MACE-MPA-0 (machine-learned potential) run on LaGdCuO4 in I4mm finished: G_VRH = 56.46 GPa, Hill-averaged Young's modulus = 148.7 GPa, elastic modulus C11 = 240.0 GPa, elastic modulus C12 = 132.8 GPa, elastic modulus C13 = 70.25 GPa, elastic modulus C33 = 209.8 GPa
MACE-MPA-0 (machine-learned potential) run on Cr2C in P-31m finished: cell volume per atom = 9.7 Å³ per atom
PET-OMAD-S (machine-learned potential) run on TlBiS2 in R-3m, external pressure of 1.5 GPa finished: cell volume per atom = 25.2 Å³ per atom [experiment: TlBiS2 (R-3m) at ambient pressure: volume 26.59 Å³/atom (295 K, diffraction)]
PBE run on Ni9Ga3C in P4/mmm, -0.75% biaxial strain in the (001) plane finished: ε_zz (z normal to the (001) plane) = 0.991 %
BLYP run on BiSc3O6 in R3 finished: enthalpy of formation = -3.07 eV per atom
WC run on Nb4AlC3 MAX phase finished: density of states within about 0.4 eV of the Fermi energy = 0.288 states/eV per atom
r2SCAN run on hexagonal Ni2In in P63/mmc finished: cell volume per atom = 13.6 Å³ per atom [experiment: volume 13.56 Å³/atom (diffraction)]
r2SCAN run on SnGeSi2P4 in I-4 (remark: doubtful: it includes the strain energy of another functional's geometry) finished: enthalpy of formation = 0.12 eV per atom